Simulation summary

At the LDA level, a HfTiO4(100) slab in I-4m2 (d_slab = 7.8 Å) shows a calculated smallest direct gap of 3.196 eV.
At the r2SCAN level, an anatase HfO2(100) slab (d_slab = 6.0 Å) shows a calculated smallest direct gap of 4.753 eV. Measurements on bulk HfO2 (monoclinic, P21/c) find a smallest direct gap of 5.61 eV (powder, 300 K, diffuse reflectance).
According to GLLB-SC, a sheet of WS2 in P63/mmc (1 layer) has a calculated smallest direct gap of 2.578 eV. Experimentally, WS2 (P63/mmc) has a smallest direct gap of 1.97 eV (roughly, as the A exciton's energy, at an unstated temperature, by spectroscopic ellipsometry, on exfoliated multilayer flakes).
According to HSE06, a Be3ZnS2Te2(11-20) slab in R3m (d_slab = 7.7 Å) has a calculated smallest direct gap of 3.445 eV.